HSE06@PBE run on ZnWO4 (space group P2/c), (010) surface, 17.5 Å film finished: electron affinity = 3.72 eV
revPBE+D3(BJ) run on wurtzite InN(11-20) surface (space group P6₃mc, #186), thickness t = 5.3 Å finished: electron affinity = 4.66 eV [measured: InN (P63mc): electron affinity 5.8 eV (approximate value)]
PBE+D3(BJ) run on CsI (space group Fm-3m), (110) surface, 13.5 Å film finished: electron affinity = 1.60 eV [measured: CsI (Pm-3m): electron affinity 0.1 eV]
HSE06@PBE run on ordered Ga₀.₇₅Al₀.₂₅As(11-20) surface (space group P3m1, #156), thickness t = 4.0 Å finished: electron affinity = 3.43 eV
HSE06@PBE run on MgZnSe2 (space group R3m), (11-20) surface, 8.2 Å film finished: electron affinity = 3.38 eV
revTPSS run on Pb₃SSe₂(001) surface (space group Immm, #71), thickness t = 19.2 Å finished: electron affinity = 4.18 eV
DFT-PBE run on rubidium gold oxide (RbAuO₂) (space group Cmcm, #63), (100) face, thickness t = 11.8 Å finished: electron affinity = 2.68 eV
DFT-PBE run on monoclinic ZrO₂(001) surface, thickness t = 7.8 Å finished: electron affinity = 3.13 eV [measured: ZrO2 (phase not stated): electron affinity 2.07 eV]
DFT (LDA) run on 2H-SnS₂ (space group P-3m1, #164), 2D sheet, layer count 1 finished: electron affinity = 5.53 eV [measured: SnS2 (P-3m1): electron affinity 4.16 eV (single crystal, 300 K, slight surface contamination, possible band bending, XPS and IPES)]
DFT-PBE run on PbSnSTe(11-20) surface (space group R3m, #160), thickness t = 8.8 Å finished: electron affinity = 3.60 eV
hybrid DFT (HSE06) run on MgSn3O4 (space group Pmm2), sheet, 1 layer (remark: doubtful) finished: electron affinity = 2.40 eV
AM05 run on sphalerite ZnSe(110) surface, thickness t = 8.1 Å finished: electron affinity = 3.72 eV [measured: electron affinity 4.12 eV ((110) face, photoemission ionisation energy minus band gap)]
DFT (r2SCAN) run on Na3Bi (space group Fm-3m), (110) surface, 13.4 Å film finished: electron affinity = 3.43 eV
DFT (r2SCAN) run on Si₃GeSn₂(010) surface (space group Imm2, #44), 8.3 Å layer with hydrogen surface passivation finished: electron affinity = 3.66 eV
DFT (r2SCAN) run on LiBaBi (space group P-6m2), (11-20) surface, 12.1 Å film finished: electron affinity = 2.67 eV
DFT-PBE run on NaBiS2 (space group R-3m), (11-20) surface, 6.1 Å film finished: electron affinity = 4.00 eV
HSE06@PBE run on c-Na₃PS₄(001) surface, thickness t = 17.3 Å finished: electron affinity = 2.99 eV
HSE06@PBE run on LiBO₂(010) surface (space group P2₁/c, #14), thickness t = 6.6 Å finished: electron affinity = 0.89 eV
DFT-PBE run on wolframite NiWO₄(001) surface, thickness t = 5.0 Å finished: electron affinity = 6.36 eV
HSE06+D3(BJ) run on gallium selenide (GaSe), 2D sheet finished: electron affinity = 3.21 eV
HSE06@PBE run on β-NaAlO₂(010) surface, thickness t = 3.5 Å finished: electron affinity = 2.47 eV
DFT (LDA) run on 1T-SnSe₂ (space group P-3m1, #164), 2D sheet, layer count 1 finished: electron affinity = 5.53 eV [measured: SnSe2 (P-3m1): electron affinity 5.18 eV (n-type)]
DFT-PBE run on ordered Ge₀.₅Si₀.₅O₂(010) surface (space group Cmmm, #65), thickness t = 9.2 Å finished: electron affinity = 5.58 eV
DFT (r2SCAN) run on yttrium niobium oxide (YNbO₄) (space group P2/c, #13), (010) face, thickness t = 10.8 Å finished: electron affinity = 3.77 eV